CsSn2Br5 (I4/mcm): calculated and measured properties

Lattice constant c
- expt.: 15.28 Å (diffraction structure refinement)
- expt.: 15.299 Å (powder, 295 K, synchrotron XRD)
- calculated, HSE06: 16.01 Å
- calculated, PBE: 16.14 Å
- calculated, r²SCAN: 15.64 Å

Band gap
- expt.: 3.3 eV (optical gap, powder, diffuse reflectance)
- calculated, r²SCAN+rVV10: 2.61 eV
- calculated, PBEsol+D3: 2.25 eV
- calculated, TM: 2.49 eV
- calculated, PBE0-1/3: 4.36 eV
- calculated, vdW-DF-cx: 2.30 eV
- calculated, an optimally tuned hybrid with spin-orbit coupling: 3.85 eV
- calculated, HSE06+D3: 3.04 eV
- calculated, HSE06: 3.09 eV
- calculated, N12-SX: 3.28 eV
- calculated, LDA: 2.31 eV
- calculated, HSE06@PBE: 3.25 eV
- calculated, PBEsol: 2.28 eV
- calculated, r²SCAN: 2.70 eV
- calculated, PBE: 2.43 eV

Volume
- expt.: 34.36 Å³/atom (diffraction)
- calculated, HSE06+D3: 32.67 Å³/atom
- calculated, vdW-DF-cx: 33.26 Å³/atom
- calculated, r²SCAN+rVV10: 33.78 Å³/atom
- calculated, PET-OMAD-S (machine-learned potential): 32.93 Å³/atom
- calculated, HSE06: 36.91 Å³/atom
- calculated, PBE: 37.36 Å³/atom
- calculated, r²SCAN: 35.86 Å³/atom
- calculated, PBEsol: 33.08 Å³/atom
- calculated, HSEsol: 33.81 Å³/atom
- calculated, CHGNet 0.3.0 (machine-learned potential): 38.51 Å³/atom
- calculated, SevenNet-0+D3(BJ) (machine-learned potential): 34.07 Å³/atom